Calculated properties

crystal & symmetry & case & method & result & expt. \\
\hline
tetragonal Ba₂YCu₃O₈ & P4/mmm & (001) biaxial strain, ε = +1% & DFT-r2SCAN & density of electronic states g(E) within roughly 0.4 eV on either side of the Fermi level 0.461 states/eV per atom; ΔE vs. the undeformed cell 2.202 meV atom⁻¹; average in-plane stress (tensile positive) 3.260 GPa & - \\
FeNbS4 & P-6m2 & no spin & PBE+D3(BJ) & density of electronic states g(E) within roughly 0.2 eV on either side of the Fermi level 0.910 states/eV per atom; E − EFM (reference started ferromagnetic) 118.7 meV per Fe atom & - \\
orthorhombic SnPtS₃Se & Ima2 & - & DFT-r2SCAN & directional harmonic mean hole mass ⟨1/mh*⟩⁻¹ 0.562 mₑ & - \\
Ga3PAs2 & P3m1 & -2% uniaxial strain along [1-100] & GFN1-xTB (tight binding) & mean atomic volume 23.2 Å^3/atom & - \\
orthorhombic ordered Hf₀.₅Zr₀.₅F₄ & C222 & - & HSE06@PBE & computed Eg^dir 8.474 eV & - \\
orthorhombic bismuth antimonate (BiSbO₄) & Cmmm & ε_[010] = +2.4%, uniaxial & HSE06@PBE & computed band gap Eg 1.96 eV & - \\
tetragonal hafnium orthosilicate (HfSiO₄) & I4₁md & - & SevenNet-l3i5 (machine-learned potential) & mean atomic volume 10.4 Å^3/atom & HfSiO4 (I41/amd): volume 10.73 Å³/atom (diffraction) \\
triclinic SnSeS & P1 & - & HSEsol & computed band gap Eg 1.36 eV & SnSeS (alloy, P-3m1): band gap 1.59 eV (nanostructure, diffuse reflectance) \\
Mg2Cd2HgTe5 & R3m & - & PET-MAD-S 1.6 (machine-learned potential) & C44 8.88 GPa & - \\
rhombohedral B₁₃C₂ & R-3m & - & DFT-r2SCAN & mean atomic volume 7.4 Å^3/atom & - \\
Sn2Pb2SSe3 & Pm & - & GLLB-SC & directional harmonic mean hole mass ⟨1/mh*⟩⁻¹ 0.401 mₑ & - \\
orthorhombic NaMgPO₃ & Cmcm & - & MACE-MPA-0 (machine-learned potential) & softest optical mode frequency at q = 0 (negative if unstable) -604.7 cm-1 & - \\
ordered WTe₀.₅Se₁.₅ & - & two-dimensional crystal & HSE06@PBE & computed band gap Eg 2.00 eV & - \\
thortveitite-type indium disilicate & - & (001) biaxial strain, ε = -1% & mBJ & conduction-band effective mass 0.44 mₑ & - \\
hexagonal Sc₅PtSb₃ & P6₃/mcm & - & DFT-PBEsol & density of electronic states g(E) within roughly 0.4 eV on either side of the Fermi level 0.924 states/eV per atom & - \\
tetragonal BZO (BaZrO₃) & I4/mcm & - & vdW-DF-cx & computed band gap Eg 3.16 eV & BaZrO3 (cubic perovskite, Pm-3m): band gap 4.8 eV (powder, UV-visible spectroscopy) \\